We ran DFT-r2SCAN on PrPt2 (Fd-3m, no. 227) and found that its mass density is 14.96 g/cm^3, its energy relative to competing phases is -54 meV/atom and its N(EF) is 0.26 per eV per atom. We ran DFT-HSE06 on ScPS4 (C2/c) and found that its theoretical min. direct gap is 3.06 eV. We ran DFT-r2SCAN on Sc3NbN4 (P3m1, no. 156) and found that its theoretical band gap is 0.00 eV. We ran r²SCAN+rVV10 on Mg5Se3S2 (P63/mmc) and found that its enthalpy of formation is -1.53 eV per atom. We ran DFT-r2SCAN on the (110) Zr4CoPd4Sn4 surface (P-43m, no. 215) and found that its surface energy σ is 1.64 J m-2. We ran HSE06+D3 on Ag3CuTeS (P2_1, no. 4) and found that its mean atomic volume is 19.1 Å³/atom. We ran DFT-r2SCAN on Ni14Mn3Fe6Si7O40 (Cm, no. 8) and found that its total magnetic moment per atom is 0.60 μ_B/atom. We ran DFT-r2SCAN on La13Gd3O23 (P3m1, no. 156) and found that its G-modulus is 35 GPa and its tensile modulus is 97 GPa. When the (11-23) SrAuAs surface (P6_3/mmc, no. 194) is calculated with DFT-r2SCAN, the surface energy σ is 0.77 J m-2. When NbOF (P2/m) is calculated with DFT-r2SCAN (remark: the magnetic order is undecided), the maximum atomic magnetic moment μ_max is 0.40 Bohr magnetons, the magnetization is 0.00 T, the spin polarization ratio at the Fermi energy (absolute value) is 0.00 % and the lowest energy among non-FM spin configurations, referenced to FM is -3 meV per magnetic atom. When LiBeSbO4 (Pnma) is calculated with r²SCAN+rVV10, the mass density is 5.11 g/cm^3, the energy relative to competing phases is 20 meV/atom and the cohesive energy per atom is 5.02 eV per atom. When Rh2NbSn (I4/mmm, no. 139) is calculated with DFT-r2SCAN, the enthalpy of formation is -0.50 eV per atom. We ran r²SCAN+rVV10 on ScGe3As5 (P2_1/m, no. 11) and found that its mean atomic volume is 24.4 Å³/atom. We ran DFT-r2SCAN on Cr3Mn3In2 (Amm2, no. 38) and found that its maximum atomic magnetic moment μ_max is 3.98 Bohr magnetons, its magnetization is 0.65 T, its spin polarization ratio at the Fermi energy (absolute value) is 29 % and its lowest energy among non-FM spin configurations, referenced to FM is -283 meV per magnetic atom. We ran r²SCAN+rVV10 on GeMoSe5 (P2_1/c, no. 14) and found that its enthalpy of formation is -0.43 eV per atom. We ran DFT-r2SCAN on FeAg (P4/mmm, no. 123) and found that its mass density is 9.10 g/cm^3, its energy relative to competing phases is 394 meV/atom, its cohesive energy per atom is 3.37 eV per atom and its N(EF) is 0.54 per eV per atom. When LiMn2O4 (P41) is calculated with r²SCAN+U, the theoretical band gap is 1.37 eV. When LiMn2O4 (Fd-3m) is measured, the band gap is 1.2 eV. We ran r²SCAN+rVV10 on Cu2HgRuSe4 (R-3m, no. 166) (remark: the magnetic order is undecided) and found that its total magnetic moment per atom is 0.00 μ_B/atom. We ran r²SCAN+U on Fe12ThO20 (F23, no. 196) and found that its enthalpy of formation is -1.72 eV per atom. When Sc2MoO6 (Pc, no. 7) is calculated with DFT-r2SCAN, the enthalpy of formation is -3.08 eV per atom. When Fe3Ni2Si3 (P6_3/mcm, no. 193) is calculated with DFT-PBEsol, the mean atomic volume is 11.0 Å³/atom. We ran r²SCAN+rVV10 on Rh2GeS5 (C2, no. 5) and found that its mass density is 4.71 g/cm^3 and its cohesive energy per atom is 4.40 eV per atom. We ran r²SCAN+U on Mn3SiO8 (Pmc21) and found that its G-modulus is 95 GPa and its tensile modulus is 238 GPa. When Ga3Al10O17 (Cm, no. 8) is calculated with DFT-r2SCAN, the mean atomic volume is 10.5 Å³/atom. We ran DFT-r2SCAN on the (331) Ti2CrMn surface (Fm-3m, no. 225) and found that its work function φ is 3.80 eV. When SnSF2 (P-1, no. 2) is calculated with r²SCAN+rVV10, the mean atomic volume is 19.6 Å³/atom. We ran G₀W₀@HSE06 with spin-orbit coupling on CdIn2SnAs4 (I-42m) and found that its signed inversion gap at the G0W0 level (negative when bands are inverted) is 0.29 eV, its G₀W₀ margin of the topological class is 0.29 eV and its lasting inversion energy E_inv at the G_0W_0 level is 0.29 eV. We ran DFT-r2SCAN on KCN (C2) and found that its enthalpy of formation is -0.36 eV per atom. Experiment gives KCN (Fm-3m) a formation enthalpy of -113 kJ/mol (298 K). When Sr3PbSe4 (Cmcm) is calculated with DFT-HSE06, the theoretical min. direct gap is 1.39 eV and the theoretical SOC-corrected band gap is 0.69 eV. We ran r²SCAN+U on Mn3Fe9O16 (P2) and found that its mass density is 5.02 g/cm^3 and its energy relative to competing phases is 15 meV/atom. We ran DFT-r2SCAN on Al4As2Se3 (Cc, no. 9) and found that its enthalpy of formation is -0.83 eV per atom. When Ca3Zr4As3 (C2/m, no. 12) is calculated with DFT-r2SCAN, the maximum atomic magnetic moment μ_max is 0.62 Bohr magnetons, the magnetization is 0.00 T, the spin polarization ratio at the Fermi energy (absolute value) is 0.00 % and the lowest energy among non-FM spin configurations, referenced to FM is -70 meV per magnetic atom.